Computed values

| Compound | Space group | Case | Functional | Remark | Result | lab value |
|---|---|---|---|---|---|---|
| (110) Ti2HfSb surface | Cmcm | 7.6-Å-thick slab | r2SCAN+D3(BJ)-ATM | - | calculated band gap Eg 0.00 eV | - |
| In3Sr7O2 | P2/m | - | r²SCAN | - | lattice parameter a 5.120 Å; b-axis length 5.256 Å; unit-cell edge length c 12.99 Å | - |
| ZnMg3SrO5 | Cm | - | r²SCAN | - | calculated band gap Eg 3.18 eV | - |
| ordered Ti3Te0.5Se0.5 | Pm-3 | - | optB88-vdW | - | E_f -0.30 eV atom⁻¹ | - |
| lanthanum orthoantimonate (LaSbO4) | C2/c | (001) facet, 4.1-Å-thick slab | optB88-vdW | - | CBM depth below vacuum 3.29 eV | - |
| PdZr3Hf3Sb2 | P31m | neutral Hf_{Zr} defect, 27 atoms per supercell | HSEsol | - | D(E) averaged from about 0.4 eV below to about 0.4 eV above EF 0.467 states/eV per atom | - |
| PbS | P63/mmc | (11-20) surface, 8.1 Å film | HLE17 | - | ionization potential 5.64 eV | PbS (Fm-3m): ionisation energy 5 eV (photoemission threshold) |
| CaZnAl | - | (100) film, about 9 Å thick (on the ordered crystal's own axes), with Mg for the outermost Al | GGA-PBEsol | - | workfunction 3.67 eV | - |
| Co3Y2Ge | R-3m | Zr_{Y} defect, 1/8 substitution | r2SCAN+SOC | - | D(E) averaged from about 0.4 eV below to about 0.4 eV above EF 1.000 states/eV per atom | - |
| MoTaN | P4/nmm | Li_{Mo} defect, Li doping level: 12.5% | r²SCAN | - | lattice parameter a 3.068 Å; unit-cell edge length c 7.788 Å; average nearest-neighbor distance at the doped site 2.058 Å; atomic volume change ΔΩ/Ω0 -0.924 % | - |
| (100) MgLiFrTe2 surface | I-4m2 | 11.5-Å-thick slab | HISS | doubtful: the cells may differ in a second way, such as a distortion that only some of them made, so their differences needn't come from the stated change | CBM depth below vacuum 2.66 eV | - |
| (010) CrLaSe3 surface | Pnma | 7.9-Å-thick slab | GGA-PBEsol | - | mean nearest-neighbor separation 2.523 Å; slab thickness between the outermost nuclei 6.577 Å; closest atom–atom distance 2.362 Å | - |
| fluorite-type Sn2Pt | - | - | DFT-LDA | - | V/N 21.8 Å³ per atom | volume 22.25 Å³/atom (diffraction) |
| NiPt2Y3 | P21/m | Sc_{Y} defect (next to 1 Ni and 6 Pt), 1/12 substitution | BEEF-vdW | doubtful: it includes the strain energy of another functional's geometry | substitutional energy 0.22 eV | - |
| chalcopyrite beryllium silicon nitride | - | - | r²SCAN | - | calculated band gap Eg 4.21 eV | - |
| Co3Si | P63/mmc | - | r2SCAN+rVV10 | - | D(E) averaged from about 0.4 eV below to about 0.4 eV above EF 1.044 states/eV per atom | - |
| AlRh2Mg | P4/mmm | In_{Mg} defect, 1/8 substitution | r2SCAN+SOC | - | substitutional energy -0.22 eV | - |
| (100) Hg3SeTe2 surface | I-4m2 | 9.1-Å-thick slab | GGA-PBEsol | - | CBM depth below vacuum 4.49 eV | - |
| CuNiRu2 | P4/mmm | - | r2SCAN+rVV10 | - | D(E) averaged from about 0.4 eV below to about 0.4 eV above EF 1.161 states/eV per atom | - |
| calcium pyroniobate (Ca2Nb2O7) | C2/m | (110) facet, 5.5-Å-thick slab | r²SCAN | - | CBM depth below vacuum 2.69 eV | - |
| AlB2-type yttrium diboride | - | Sr_{Y} defect, 1/8 substitution | GGA-PBEsol | - | D(E) averaged from about 0.4 eV below to about 0.4 eV above EF 0.387 states/eV per atom | - |
| cobalt arsenide sulfide (CoAsS) | Pmn21 | (010) facet, 18.1-Å-thick slab | HSE | - | D(E) averaged from about 0.2 eV below to about 0.2 eV above EF 0.082 states/eV per atom | - |
| (010) AlGaAsSb surface | Pmm2 | 14.6-Å-thick slab | r²SCAN | - | surface energy σ 0.65 J m⁻² | - |
| (11-20) NiPt2Ge4 surface | R-3m | 3.9-Å-thick slab | r²SCAN | doubtful: the cells may differ in a second way, such as a distortion that only some of them made, so their differences needn't come from the stated change | closest atom–atom distance 2.292 Å | - |